Q: What does r2SCAN meta-GGA give for Mo₂AlC MAX phase (P6₃/mmc)?
A: The electronic density of states near the Fermi level (within about 0.2 eV) is 0.457 states/eV per atom.

Task: estimate the GGA-PBEsol result for the Ti-Re-Pd compound Ti₃RePd₂ (P4/mmm).
Answer: formation energy -0.53 eV atom⁻¹

Q: What does GGA-PBEsol give for NaAlS2 (C2)?
A: The lowest q = 0 optical phonon frequency ν_opt (minus sign if imaginary) is 66.78 cm^-1, the orientationally averaged electronic relative permittivity ε_r,∞ is 2.688 and the directionally averaged long-wavelength refractive index is 1.639.

Q: What does r2SCAN meta-GGA give for the scandium indium nitride Sc₃InN₄ (Pm3̄m) (uniaxial [111] strain of -3%, laterally clamped)?
A: The strain energy E_s is 14.66 meV atom⁻¹ and the longitudinal stress in uniaxial tension (+) or compression (−) is -12.92 GPa.

Task: estimate the r2SCAN meta-GGA result for Lu₂TeS (R3m) (remark: doubtful: the average over energy may be far from the value at the Fermi level itself, and can even change the other way).
Answer: electronic density of states near the Fermi level (within about 0.2 eV) 0.148 states/eV per atom

Task: estimate the r2SCAN meta-GGA result for PdZn5 (P2/m).
Answer: cell volume per atom 13.9 A^3/atom

Task: estimate the r2SCAN meta-GGA result for Ga₃AlP₂As₂ (Pmm2) (under 0.5 GPa).
Answer: lattice parameter a 3.928 Å, b-axis length 3.928 Å, lattice parameter c 11.09 Å, density ρ 4.347 g cm⁻³, ⟨d_NN⟩ 2.390 Å and minimum first-shell distance around Ga 2.375 Å

Task: estimate the AM05 result for the Ta-Ir-Al compound TaIr₃Al₂ (P4/mmm).
Answer: cell volume per atom 14.0 A^3/atom

Task: estimate the r2SCAN meta-GGA result for Sn₂Ge₃Si₃ (Pm).
Answer: average distance from Sn to its 4 nearest neighbors 2.629 Å

In experiments on unstrained MoO3 (Pnma), the volume is 12.69 Å³/atom (diffraction).
Task: estimate the GGA-PBEsol result for molybdenum trioxide (P6₃) ((101̄0) in-plane biaxial strain of -1.2%).
Answer: cell volume per atom 11.9 A^3/atom

In experiments on ZnSe (F-43m), the thermal conductivity is 0.19 W/(cm K) (298 K).
Task: estimate the PET-MAD-S 1.6+D3(BJ) (machine-learned potential) result for zinc selenide.
Answer: directionally averaged lattice thermal conductivity κ_L at room temperature 22.45 W/(m·K) and directionally averaged lattice thermal conductivity at room temperature without isotope scattering 23.86 W/(m·K)

Task: estimate the GGA-PBEsol result for fluorite-type nickel disilicide (+2.25% shear deformation between [110] and [001]) (remark: without LO-TO splitting).
Answer: maximum zone-center phonon frequency (no LO-TO splitting) 339 cm^-1

Q: What does GGA-PBEsol give for the Nb-Au compound Nb₄Au (C2/m)?
A: The cell volume per atom is 17.3 A^3/atom.

Q: What does GGA-PBEsol give for Cd2Zn2Se3Te (Cm)?
A: The cell volume per atom is 26.5 A^3/atom.

Task: estimate the SevenNet-l3i5 (machine-learned potential) result for the Y-Sc-Hf compound YScHf (I4mm).
Answer: cell volume per atom 25.9 A^3/atom

Task: estimate the DFT-LDA result for Ba2SiS2Se2 (P21/m) (remark: doubtful).
Answer: harmonic mean of the directional hole effective masses 0.988 m0

Q: What does BEEF-vdW give for Pb9Te2Se (C2/m)?
A: The electronic density of states near the Fermi level (within about 0.4 eV) is 0.549 states/eV per atom.

Task: estimate the HISS result for TiCu2Sb (P4/mmm).
Answer: theoretical E_g 0.00 eV

Q: What does DD-r2SCANH give for the barium yttrium gold sulfide Ba₂YAu₅S₆ (C2/m)?
A: The theoretical min. direct gap is 1.830 eV.

Q: What does r2SCAN meta-GGA give for SrCo2Ga2 (I4/mmm)?
A: The formation energy is -0.14 eV atom⁻¹.

Q: What does BEEF-vdW give for the rubidium scandium oxide RbScO₂ (P6₃/mmc) (under 6 GPa) (remark: without LO-TO splitting)?
A: The maximum zone-center phonon frequency (no LO-TO splitting) is 597 cm^-1.

Task: estimate the BEEF-vdW result for the iron manganese palladium boride Fe₆MnPdB₄ (Amm2).
Answer: formation energy -0.21 eV atom⁻¹

Task: estimate the HSE06 hybrid DFT result for TiTa₂CN₂ (P3m1) (in the TiW₂CN₂ lattice).
Answer: net magnetization 0.05 μ_B/atom

Task: estimate the PET-OMAD-S (machine-learned potential) result for In2B3Sb5 (R3m).
Answer: formation energy 0.38 eV atom⁻¹